{"formula": "(110) Y4HfN5 surface", "sg": "I4/m", "case": "10.7 Å thick", "xc": "DFT-PBEsol", "theoretical band gap Eg [eV]": 0.00}
{"formula": "(010) Ag2TeS3 surface", "sg": "Cc", "case": "11.4 Å thick", "xc": "DFT (r2SCAN)", "theoretical band gap Eg [eV]": 1.81}
{"formula": "(100) BiInSe3 surface", "sg": "Pnma", "case": "14.7 Å thick", "xc": "DFT (r2SCAN)", "theoretical band gap Eg [eV]": 1.32, "measured": "BiInSe3 (alloy, R-3m): band gap 0.85 eV (film, optical)"}
{"formula": "PbBiO2Cl", "sg": "Cmcm", "case": "(110) surface, 5.1 Å film", "xc": "HSEsol", "theoretical band gap Eg [eV]": 3.86, "measured": "PbBiO2Cl (Cmcm): optical gap 2.45 eV (at an unstated temperature, by diffuse reflectance, on a powder)"}
{"formula": "(11-20) ScCrAs2 surface", "sg": "R-3m", "case": "3.8 Å thick", "xc": "DFT (r2SCAN)", "theoretical band gap Eg [eV]": 0.00}
{"formula": "VPtSe3Te", "sg": "Pm", "case": "nanosheet, 1L", "xc": "HSE06+D3(BJ)", "remark": "doubtful", "theoretical band gap Eg [eV]": 0.39}
{"formula": "(100) TiNbSi4 surface", "sg": "C2/m", "case": "20.4 Å thick", "xc": "DFT (LDA)", "theoretical band gap Eg [eV]": 0.00}
{"formula": "Zr4Ta4Rh", "sg": "I4/mmm", "xc": "HSE12s", "theoretical band gap Eg [eV]": 0.00}
{"formula": "Ag2SiO3", "sg": "Pmmn", "xc": "r2SCAN+rVV10", "theoretical band gap Eg [eV]": 0.23}
{"formula": "InGa3TeSe3", "sg": "Cm", "xc": "HISS", "theoretical band gap Eg [eV]": 1.68}
{"formula": "(100) CaMgIn surface", "sg": "P4/nmm", "case": "13.3 Å thick", "xc": "BEEF-vdW", "theoretical band gap Eg [eV]": 0.00}
{"formula": "Ni2AuCu8", "case": "(001) surface slab, around 11 Å in thickness, indices relative to the ordered structure's axes, outermost Cu exchanged for Ag", "xc": "HSE03", "theoretical band gap Eg [eV]": 0.00}